DFT results

## CsNaSe2 in P63/mmc
G0W0@r2SCAN results
theoretical band gap by G0W0: 2.66 eV

## Al2GeTe in I-42d
HSE06+D3 results
theoretical least direct gap: 1.56 eV
theoretical band gap with spin-orbit coupling: 1.40 eV
density: 4.10 g/cm³
energy above competing phases: 25 meV/atom

## Ta7CsTe4 in #65
r2SCAN+rVV10 results
surface energy of the lowest termination of the easiest face: 0.29 J/m²

## Al9Au2PtBa3 in #129
DFT-r2SCAN results
density: 6.06 g/cm³
energy above competing phases: 42 meV/atom
cohesive energy: 3.95 eV/atom
states at Fermi level: 0.46 per eV per atom

## Hf3UC4(001) surface in #129
DFT-PBEsol results
work function: 2.13 eV

## InK3F6 in #201
DFT-r2SCAN results
density: 3.19 g/cm³
cohesive energy: 4.00 eV/atom

## NaGdI4 in P2/c
an estimate of Ce³⁺'s light (PBEsol ΔSCF and a learned potential's force constants) results
estimated Stokes shift of Ce³⁺: 0.20 eV
estimated width of each of Ce³⁺'s two emission bands at 300 K: 172 meV

## HfLi2O3 in #15
DD-r2SCANH with spin-orbit coupling results
theoretical band gap: 7.31 eV

## UCa4ON4 in #87
DFT-r2SCAN results
magnetic moment: 0.00 μB per atom

## Ru5ZnAl7 in I4mm
DFT-PBEsol results
shear modulus: 107 GPa
Young's modulus: 270 GPa

## In2Ag5Mn(101) surface in #25
DFT-r2SCAN results
surface energy: 0.93 J/m²

## WMgN2 in #187
DFT-r2SCAN results
density: 10.07 g/cm³
energy above competing phases: 21 meV/atom
cohesive energy: 5.87 eV/atom